First-principles data

| compound | space group | case | lab value | method | remark | result |
|---|---|---|---|---|---|---|
| CeCuOS | P4/nmm | - | a = 3.923, c = 8.348 Å (diffraction) | PBEsol | - | density 6.816 g/cm³; mean distance to the nearest neighbour 2.338 Å; lattice constant a 3.838 Å; lattice constant c 8.326 Å; mean distance from the S site to its 4 nearest neighbours 2.373 Å |
| HfGe2 | Cmcm | +1.5% biaxial strain in the (001) plane | - | OFR2 | - | density of states within about 0.2 eV of the Fermi level 0.295 states/eV per atom; energy relative to the unstrained cell 5.856 meV/atom; mean in-plane stress, positive in tension 2.978 GPa |
| monoclinic Cu$_2$Ga$_2$Se$_3$Te | C2, monoclinic | - | - | HSE06 | - | lowest optical phonon at the zone centre (negative if imaginary) 61.49 cm⁻¹ |
| Rb2NaInI4 | P2/m | - | - | LDA | - | volume 40.1 Å³ per atom |
| rhombohedral CaSn$_2$Br$_6$ | R$\bar{3}$m, rhombohedral | in the CaPb$_2$Br$_6$ lattice | - | PBE0 | - | theoretical smallest direct gap 3.662 eV |
| tetragonal ordered InP$_{0.8}$As$_{0.2}$ | I$\bar{4}$m2, tetragonal | - | - | PBEsol | - | hole mass (harmonic mean over directions) 0.077 m_e; shear modulus (Hill average) 31.04 GPa; Young's modulus (Hill average) 80.24 GPa; elastic constant C11 112.9 GPa; elastic constant C12 29.51 GPa |
| B6P | R-3m | at 10 GPa | - | LDA | - | volume 8.2 Å³ per atom |
| La2Ir2Ni | Immm | - | - | HSE06 | doubtful: it includes the strain energy of another functional's geometry | formation energy -0.62 eV per atom |
| rhombohedral In$_4$GaPAs$_4$ | R3m, rhombohedral | - | - | PET-MAD-S 1.6 (machine-learned potential) | - | volume 26.7 Å³ per atom |
| Th2NBiO | P3m1 | - | - | LAK | doubtful: it includes the strain energy of another functional's geometry | formation energy -2.21 eV per atom |
| trigonal Pb$_2$SnS$_2$Te | P$\bar{3}$m1, trigonal | - | - | PET-OMAD-S (machine-learned potential) | - | elastic constant C44 45.76 GPa; Poisson's ratio (Hill average) 0.282; longitudinal speed of sound in a polycrystal 3.429 km/s; transverse speed of sound in a polycrystal 1.890 km/s; elastic Debye temperature 208.1 K |
| cubic Ba$_2$ZrSnO$_6$ | Fm$\bar{3}$m, cubic | - | - | PBEsol | - | formation energy -2.87 eV per atom |
| AgIn2BiS2 | I-4m2 | - | - | r2SCAN | - | volume 28.8 Å³ per atom |
| NbMoN | P31m | - | - | MACE-MPA-0 (machine-learned potential) | - | lowest optical phonon at the zone centre (negative if imaginary) 90.74 cm⁻¹ |
| VPd2Au | P4/mmm | +1.5% uniaxial strain along [100], other dimensions held | - | r2SCAN | without LO-TO splitting | highest zone-center phonon frequency 266 cm⁻¹ |
| monoclinic B$_4$N$_2$AsP | Pm, monoclinic | pressure: 1.5 GPa | - | HSE06 | doubtful | theoretical smallest direct gap 1.058 eV |